CsLaSi₂O₆ (space group P4/mmm, No. 123), constrained to the CsLaGe₂O₆ lattice by vdW-DF-cx => calculated direct gap E_g,dir 0.388 eV
MnNi₅Zn₆ (space group Immm, No. 71) by DFT-PBEsol => lattice constant a 3.776 Å, cell length b 6.613 Å, unit cell dimension c 11.29 Å, density 8.727 g/cm^3, mean nearest-neighbour distance 2.480 Å
perovskite YScO₃, -2% [001] uniaxial strain by DFT-r2SCAN => strong optical absorption onset E_onset at 10 μm⁻¹ 5.447 eV, reflectance (589 nm) 12.91 %, refractive index at 589 nm 2.122, extinction coefficient k at 589 nm 0.000, refractive index at 193 nm 2.854, extinction coefficient k at 193 nm 0.988
SnZrGe₂O₈ (space group P-42m, No. 111) by DFT-PBEsol => average volume per atom 10.6 Å^3/atom
Sc₂Fe₃Ir (space group R-3m, No. 166), all spins aligned parallel by DFT-PBEsol => lattice constant a 4.841 Å, unit cell dimension c 12.58 Å, density 8.772 g/cm^3, mean nearest-neighbour distance 2.580 Å
Ca3Hg2As4 (space group C2/m) by DFT-PBEsol => bulk modulus K 50 GPa
ordered Mg₀.₂₅Hg₀.₇₅S (space group C2/m, No. 12) by DFT-r2SCAN => average electron effective mass 0.34 mₑ
RuGe (space group P6₃/mmc, No. 194), wurtzite input cell by HSEsol => calculated energy gap 0.00 eV [experimental value: RuGe (B20 cubic, P213): band gap = 0.15 eV (ceramic, electrical resistivity)]
MnBi₂FeO₆ (space group R-3, No. 148) by DFT-PBEsol => E_f -1.40 eV atom⁻¹
LaYMgAl (space group P4mm, No. 99), constrained to the LaYAgAl lattice by DFT-PBEsol => calculated energy gap 0.00 eV
HfGe₂SiO₈ (space group Pmmn, No. 59) by DFT-PBEsol => strong optical absorption onset E_onset at 10 μm⁻¹ 4.224 eV, reflectance (589 nm) 13.84 %, refractive index at 589 nm 2.185, extinction coefficient k at 589 nm 0.004, refractive index at 193 nm 2.472, extinction coefficient k at 193 nm 0.801
USb₂ (space group P4/nmm, No. 129) by DFT (LDA) => reflectance (589 nm) 54.28 %, refractive index at 589 nm 3.705, extinction coefficient k at 589 nm 3.205, refractive index at 193 nm 1.358, extinction coefficient k at 193 nm 2.793
Hf4NbCrN6 (space group Amm2) by DFT-r2SCAN => Debye temperature from elastic constants 514.9 K
Li₂TcF₆ (space group P-3m1, No. 164) by DFT-PBEsol => average volume per atom 16.6 Å^3/atom
Hf₄Ni₄BiSb₃ (space group P2₁/m, No. 11) by r²SCAN+D3(BJ) => electronic density of states near the Fermi level (within about 0.4 eV) 0.555 states/eV per atom, configurational energy (Fmm2 ordering taken as zero) -0.497 meV/atom
ZrCo₂P₂ (space group P-3m1, No. 164) by DFT (LDA) => calculated energy gap 0.00 eV